Computed values

Compound  Space group  Functional  Result  measured
MnMg$_{2}$CaS$_{4}$  I4/mmm, no. 139  r²SCAN  minimum manganese–sulfur bond distance d$_{min}$ 2.51 Å; minimum magnesium–sulfur bond distance d$_{min}$ 2.64 Å; minimum calcium–sulfur bond distance d$_{min}$ 2.69 Å  -
Pt$_{6}$Ge$_{5}$  P2$_{1}$/m, no. 11  r²SCAN  volume per atom 16.6 Å³ per atom  -
PaLaCa$_{2}$Se$_{6}$  R3, no. 146  r2SCAN+rVV10  calculated minimum direct band gap 1.92 eV; calculated band gap including spin-orbit coupling 1.72 eV  -
Ti$_{7}$Fe$_{9}$O$_{24}$  P1, no. 1  r2SCAN+U  magnetic moment 0.05 μB/atom  -
Ta6PtAl  Pm-3  r²SCAN  Fermi-level DOS projected onto Ta 5d orbitals (per eV per Ta atom) 1.12; Fermi-level DOS projected onto Pt 5d orbitals (per eV per Pt atom) 0.41; Fermi-level DOS projected onto Al 3p orbitals (per eV per Al atom) 0.21  -
CsAs$_{4}$F$_{13}$  I-4, no. 82  r²SCAN  volume per atom 16.9 Å³ per atom  volume 17.10 Å³/atom (200 K, diffraction)
AlCdIO$_{6}$  P-31c, no. 163  r²SCAN  I-site V$_{zz}$ 2.09 ×10²¹ V/m²; η$_{Q}$(I) 0.00; I quadrupolar coupling magnitude 34.9 MHz; position of the highest-frequency peak in the iodine NQR spectrum 10.5 MHz; O-site V$_{zz}$ 13.8 ×10²¹ V/m²; η$_{Q}$(O) 0.48  -
Pt$_{9}$Mg$_{2}$Ge  P4/mmm, no. 123  r²SCAN  ΔH$_{f}$ -0.51 eV/atom  -
IrTi$_{6}$P$_{2}$  P-62m, no. 189  r²SCAN  single-crystal elastic constant C11 268 GPa; single-crystal elastic constant C12 116 GPa; single-crystal elastic constant C13 113 GPa; single-crystal elastic constant C33 200 GPa; single-crystal elastic constant C44 101 GPa  -
AuHf$_{4}$C$_{2}$N  R-3m, no. 166  r²SCAN  ΔH$_{f}$ -1.18 eV/atom  -
Mg(BC4N4)2·2H2O  I-42d  r2SCAN+rVV10  B quadrupolar coupling magnitude 0.146 MHz; position of the highest-frequency peak in the boron NQR spectrum 0.081 MHz; O-site V$_{zz}$ -13.8 ×10²¹ V/m²; η$_{Q}$(O) 0.71; O quadrupolar coupling magnitude 8.51 MHz; position of the highest-frequency peak in the oxygen NQR spectrum 2.36 MHz  -
MoTe2  C2/m  r2SCAN+rVV10  ω$_{p}$ 1.11 eV; Fermi velocity v$_{F}$ (rms) 2.31 ×10⁵ m/s; ρ$_{0}$ × λ 103 ×10⁻¹⁶ Ω m²; minimum unscreened plasma frequency 0.62 eV; largest intraband plasma frequency 1.33 eV; resistivity × MFP along the best axis 69.1 ×10⁻¹⁶ Ω m²  -
GaPd$_{6}$Nb  P4/mmm, no. 123  r²SCAN  K$_{0}$ 193 GPa  -
Co$_{2}$NbTi  P4/mmm, no. 123  r²SCAN  ρ × λ (worst axis) 13.2 ×10⁻¹⁶ Ω m²; degree of transport spin polarisation 27 %  -
AuPtPdTe$_{4}$  Imma, no. 74  r2SCAN+rVV10  ΔH$_{f}$ -0.27 eV/atom  -
C$_{26}$H$_{18}$N$_{4}$  P-1, no. 2  r2SCAN+rVV10  shear modulus G 5.8 GPa; E-modulus 15.0 GPa; Poisson's coefficient ν 0.29; volumetric mass density 1.39 g cm⁻³; incompressibility K 11.7 GPa; elastic anisotropy (universal index) 2.8  -